Computed values

HSE06 gives tricalcium divanadate [C2/m] an energy of formation of -2.91 eV per atom. Experimentally, Ca3V2O8 (R3c) has a formation enthalpy of -3782.5 kJ/mol (298 K). DD-r²SCANH with spin-orbit coupling predicts that dicopper sulfide [Pn-3m] has an excess of the least direct gap over the band gap by DD-r2SCANH of 0.00 eV. r²SCAN gives PbY4Si3O13 [P63] an energy of formation of -3.34 eV per atom. r²SCAN gives the (112) facet of MgPdSn [Pnma] a work function of 4.24 eV. r²SCAN gives MnAl2CrN4 [I-4] an energy of formation of -1.00 eV per atom. a calculation of effective masses (r²SCAN on HSE06's structure, without spin-orbit coupling) predicts that SiC [Pnnm] has a mean hole mass of 1.14 mₑ, a hole mass in the lightest direction of 0.71 mₑ, a hole mass in the heaviest direction of 1.79 mₑ, a density-of-states mass of the holes of 1.58 mₑ, a holes' distance to the next band at their edge of 0.02 eV and a holes' least distance to the next band, among the states near their edge of 0.00 eV. Measurements on SiC (6H, P63mc) find a hole mass of 1 m_e (p-type, Hall measurements). r²SCAN+rVV10 predicts that TmBi2O4I [P4/mmm] (remark: 4f moments left out) has a net moment of 0.00 μB per atom. r²SCAN gives the (21-30) facet of Ta2MoN3 [P-62m] a surface energy of 2.49 J/m². r²SCAN predicts that RbHgCdF6 [F-43m] has a density of 5.18 g/cm³, an energy above competing phases of 71 meV/atom, a cohesive energy of 2.88 eV/atom and a states at Fermi level of 0.29 per eV per atom. an independent-particle absorption spectrum (r²SCAN, shifted to HSE06's gap) predicts that rock-salt thallium monobromide has a theoretical height of the onset of absorption above the band gap of 0.04 eV, a birefringence at 589 nm of 0.000 and a refractive index at 589 nm of 2.28. Experiment gives TlBr (Pm-3m) a refractive index of 2.338 (at 9980 nm, 318 K). r²SCAN+rVV10 gives the (311) facet of Ag3TaTe4 [P-43m] (remark: may be polar) a surface energy of 0.55 J/m². r²SCAN gives the (121) surface of PdPt3S4 [P42/m] an ionization potential of 5.59 eV. r²SCAN+U gives CuZn2(AsO4)2 [P-1] (remark: without scattering by spins) a lattice thermal conductivity along a at 300 K by the Boltzmann equation in r2SCAN+U of 7.30 W/(m K), a lattice thermal conductivity along b at 300 K by the Boltzmann equation in r2SCAN+U of 6.07 W/(m K), a lattice thermal conductivity along c at 300 K by the Boltzmann equation in r2SCAN+U of 4.53 W/(m K), a lattice thermal conductivity in its best direction at 300 K by the Boltzmann equation in r2SCAN+U of 7.60 W/(m K) and a mean lattice thermal conductivity with one isotope of each element at 300 K by the Boltzmann equation in r2SCAN+U of 5.84 W/(m K). r²SCAN, Reuss's bound at 300 K gives LaCuO2 [P63/mmc] a Reuss bulk modulus at 300 K by r2SCAN of 105.1 GPa. In the lab, LaCuO2 (delafossite, rhombohedral, R-3m) shows a bulk modulus of 154 GPa (powder, high-pressure XRD). r²SCAN predicts that Ba7Cd2Zn4Hf4O21 [C2/m] has an electronic permittivity by r2SCAN of 4.38. r²SCAN gives wurtzite boron monoarsenide [P63mc] (temperature: 300, carriers: holes, doping: 19) a share of polar phonons in the pure crystal's scattering of holes at 300 K of 13 %, a rate at which polar phonons scatter holes in the pure crystal at 300 K of 0.1 per ps, a holes' deformation potential of 3.3 eV, an electronic permittivity, as AMSET was given it of 9.1 and a static permittivity, as AMSET was given it of 9.2. HSE06 gives BiCu2O2(PO4) [Pnma] a net moment of 0.00 μB per atom. r²SCAN gives D019 Fe3Sn [P63/mmc] a net moment of 2.00 μB per atom. When it is measured, the net moment is 1.7 μB/atom (at 2 K, by SQUID magnetometry, on a single crystal). HSE06 predicts that Bi2Pd3Se6 [I-43m] has a theoretical least direct gap of 1.65 eV and a density of 4.66 g/cm³. r²SCAN gives the (100) facet of Cs2Sn2S3 [I213] (remark: perhaps lowered by a distortion) a surface energy of 0.28 J/m². Boltzmann equation in r²SCAN predicts that EuTa2WS6 [Amm2] (temperature: 300) has a mean width of the phonons, as a share of their frequency, in r2SCAN at 300 K of 0.4 % and a share of the lattice thermal conductivity that is tunnelling between modes at 300 K by the Boltzmann equation in r2SCAN of 0.95 %. r²SCAN gives CuHg2GaS4 [I-4] a density of 6.26 g/cm³, an energy above competing phases of 17 meV/atom and a cohesive energy of 2.89 eV/atom. r²SCAN+rVV10 gives Sr2RuC18H18Br6 [P-1] an energy of formation of -0.41 eV per atom. r²SCAN+U gives triiron tetraoxide [Imma] an energy of formation of -1.65 eV per atom. As measured, Fe3O4 (Fd-3m) has a formation enthalpy of -1120 kJ/mol (298 K, thermochemical tables).